Calculated properties

With r²SCAN, we obtain for KNa2YCl6 (space group #146) (+1.5% equibiaxial strain in (0001)) a cell volume per atom of 28.4 Å3/atom. As measured, Gd3SbO3 (C2/m) at ambient pressure has a volume of 19.30 Å³/atom (293 K, diffraction). With CHGNet 0.3.0 (machine-learned potential), we obtain for Gd3SbO3 (space group C2/m) (at 20 GPa) (remark: not the ground state) a cell volume per atom of 16.2 Å3/atom. Calculations on Sn3Ge2 (space group #8) with r²SCAN yield a cell volume per atom of 24.1 Å3/atom. Calculations on Ag2Al (space group #65) (under uniaxial strain of -0.5% in the [010] direction) with r²SCAN yield a cell volume per atom of 16.4 Å3/atom. Calculations on BeHg2ZnTe4 (space group #115) with PET-MAD-S 1.6+D3(BJ) (machine-learned potential) yield a cell volume per atom of 29.6 Å3/atom. With r²SCAN, we obtain for CaTaO2 (space group #12) a cell volume per atom of 11.8 Å3/atom. Calculations on SrAg2SnSe4 (space group #121) with DFT-LDA yield a cell volume per atom of 25.3 Å3/atom. Calculations on La2Fe3ZnSb4 (space group #115) with MACE-MPA-0 (machine-learned potential) yield a cell volume per atom of 21.5 Å3/atom. With rVV10, we obtain for C3H7NO2Te (space group #19) a cell volume per atom of 10.5 Å3/atom. With SevenNet-l3i5 (machine-learned potential), we obtain for LuCu6Se8 (space group #225) a cell volume per atom of 26.5 Å3/atom. In experiments on Ag3Sn (Pmmn), the volume is 18.49 Å³/atom (diffraction). Calculations on Ag3Sn (space group #44) with r2SCAN-L yield a cell volume per atom of 19.4 Å3/atom. With Stillinger-Weber (force field), we obtain for Cd6S2SeTe3 (space group #156) a cell volume per atom of 29.7 Å3/atom. Calculations on Mn2Pd5Si (space group #55) with MACE-MPA-0 (machine-learned potential) (remark: not the ground state) yield a cell volume per atom of 14.8 Å3/atom. With SevenNet-l3i5 (machine-learned potential), we obtain for RhCu7 (space group #187) (at p = 10 GPa) a cell volume per atom of 12.7 Å3/atom. With GGA-PBEsol, we obtain for Lu4FeCd3 (space group P4/mmm) a cell volume per atom of 21.5 Å3/atom. With rigid-ion Morse (force field), we obtain for Li4CrFe3O8 (space group #10) a cell volume per atom of 8.6 Å3/atom. With GGA-PBEsol, we obtain for KAu2P (space group I-42d) (-0.75% biaxial strain in the (001) plane) a cell volume per atom of 29.6 Å3/atom. With GGA-PBEsol, we obtain for InAl3As2P2 (space group P3m1) a cell volume per atom of 22.9 Å3/atom. Calculations on Co4NiVS8 (space group R3m) (+3% biaxial strain in the (0001) plane) with r²SCAN yield a cell volume per atom of 15.6 Å3/atom. With MACE-MPA-0 (machine-learned potential), we obtain for Cr2SnC (space group #160) a cell volume per atom of 13.0 Å3/atom. With PET-OMAD-S+D3(BJ) (machine-learned potential), we obtain for LiHTe (space group #26) a cell volume per atom of 20.0 Å3/atom. Calculations on MoAgCl6 (space group #148) (under uniaxial strain of +1% in the [1-100] direction) with GGA-PBEsol yield a cell volume per atom of 22.7 Å3/atom. Calculations on Ba2IrZnO6 (space group Fm-3m) with MACE-MPA-0 (machine-learned potential) yield a cell volume per atom of 13.9 Å3/atom. With MS1, we obtain for Ba5Sb2OSe (space group P4/mmm) a cell volume per atom of 37.6 Å3/atom. With SevenNet-0 (machine-learned potential), we obtain for Y3C2 (space group #166) a cell volume per atom of 20.9 Å3/atom. Experiment gives TiC (Fm-3m) a volume of 10.13 Å³/atom (diffraction). With MEAM (force field), we obtain for rock-salt TiC (space group #225) a cell volume per atom of 10.8 Å3/atom. When unstrained C10H10O2S2 (C2/c) is measured, the volume is 10.54 Å³/atom (153 K, diffraction). With HSE06+D3, we obtain for C10H10O2S2 (space group C2/c) (+1.5% biaxial strain in the (010) plane) a cell volume per atom of 10.7 Å3/atom. With r²SCAN, we obtain for IrPd2 (space group #139) a cell volume per atom of 14.7 Å3/atom. With AM05, we obtain for Na6CdSn2 (space group #12) (-2% equibiaxial strain in (100)) a cell volume per atom of 28.1 Å3/atom. With r²SCAN, we obtain for Ru3Cu2Si5 (space group #166) a cell volume per atom of 12.5 Å3/atom. Calculations on HgIn4P4Se (space group #160) with GGA-PBEsol yield a cell volume per atom of 26.0 Å3/atom. Calculations on HfZrPdS6 (space group #1) (-1% equibiaxial strain in (010)) with HSE06+D3 yield a cell volume per atom of 20.9 Å3/atom.